Formula	Space group	Case	Functional	Remark	Result	measured
Ta3Ga2B2	Immm	-	PBEsol	-	V/N 13.0 Å^3/atom	-
ZrTi₂Co₆Sn₃	Immm	-	PBEsol+DMFT	-	largest paramagnetic-state d-shell local moment at long times 0.586 μ_B; largest instantaneous d-shell magnetic moment 1.590 μ_B; quasiparticle mass renormalisation 2.096	-
HgSc₂Se₂Te₂	C2	under biaxial strain of -1.5% in the (001) plane	r²SCAN0	-	theoretical Eg (direct) 2.855 eV	-
Hg₄Zn₂SeTe₅	Cm	-	r2SCAN	-	V/N 32.0 Å^3/atom	-
barium zinc oxysulfide (BaZnOS)	P3m1	-	PET-MAD-S 1.6 (machine-learned potential)	without LO-TO splitting	top zone-centre optical mode 543 cm⁻¹	-
Zr₆AuSn	Pm3̄	-	r2SCAN	-	density of electronic states g(E) within roughly 0.4 eV on either side of the Fermi level 0.794 states/eV per atom	-
Mg3BN3	P4/mmm	+2% uniaxial strain along [001], other dimensions held	r2SCAN	-	mean nearest-neighbour distance 1.767 Å; shortest B–neighbor distance in the first coordination shell 1.345 Å; longest B–X distance (X = first-shell neighbor) 1.345 Å	-
CuCNS	P63mc	+3.6% shear strain between [0001] and [1-100]	r2SCAN	-	total (electronic + ionic) dielectric constant 5.3	-
Mg3AgZn2	P4/mmm	-	PET-MAD-S 1.6 (machine-learned potential)	-	Voigt–Reuss–Hill shear modulus 28.89 GPa; VRH Young's modulus 74.36 GPa; C11 72.96 GPa; C12 51.14 GPa; C13 51.29 GPa; C33 70.63 GPa	-
rhombohedral elemental selenium	R3̄	at 4 GPa	LDA	-	lowest Γ-point phonon frequency excluding acoustic modes (imaginary reported as negative) 107.2 cm⁻¹	-
TaPO₅	P4/nmm	-	r2SCAN	-	total (electronic + ionic) dielectric constant 11.5	-
Cu₇Ge	Fm3̄m	-	PET-OMAD-S (machine-learned potential)	-	lowest Γ-point phonon frequency excluding acoustic modes (imaginary reported as negative) 102.3 cm⁻¹	-
CsBr	P63/mmc	started as P63/mmc	DD-r²SCANH	-	theoretical electronic band gap 6.95 eV	CsBr (Pm-3m): band gap 7.18 eV
NbMo₂CN₂	Amm2	-	PBEsol	-	V/N 10.2 Å^3/atom	-
K2LiSb	F-43m	-	MVS	-	electron effective mass 0.22 mₑ	-
Ac4N2Se3	C2/m	-	PBEsol	doubtful	total (electronic + ionic) dielectric constant 21.3	-
MgAgBi	P4/nmm	-	PBEsol	-	ΔEf -0.14 eV atom⁻¹	-
SrCrGe	P4/nmm	-	PBEsol	not the ground state	density of electronic states g(E) within roughly 0.2 eV on either side of the Fermi level 0.673 states/eV per atom; spin polarisation in the vicinity of the Fermi level 6.45 %; Voigt–Reuss–Hill shear modulus 29.88 GPa; VRH Young's modulus 72.98 GPa; C11 123.0 GPa; C12 19.59 GPa	-
Li₂InAlSe₂S₂	C2	-	PBEsol+D3(BJ)	doubtful: it includes the strain energy of another functional's geometry	ΔE_mix vs. I4̄2m Li₂InAlSe₄ and I4̄2m Li₂InAlS₄ 0.413 meV/atom	-
CaMgS₂O₈	R3̄	-	r2SCAN	-	ΔEf -2.20 eV atom⁻¹	-
HfCo2Al	I4/mmm	-	r2SCAN	-	total magnetic moment per atom 0.25 μB per atom	HfCo2Al (Fm-3m): saturation moment per atom 0.205 μB
MgLaNi₂Si₂	P3̄m1	-	PET-OMat-S (machine-learned potential)	-	V/N 17.0 Å^3/atom	-
RuAl₂	Cmcm	-	PBEsol	-	density of electronic states g(E) within roughly 0.2 eV on either side of the Fermi level 0.370 states/eV per atom; Voigt–Reuss–Hill shear modulus 95.94 GPa; VRH Young's modulus 243.5 GPa; ΔE (vs. I4/mmm phase) 58.57 meV/atom; Poisson's ratio νH in the Hill approximation 0.269; longitudinal wave velocity of the polycrystalline aggregate 6.966 km s⁻¹	-
Pd₃Bi	Pmmn	-	r²SCAN+rVV10	-	theoretical electronic band gap 0.00 eV	-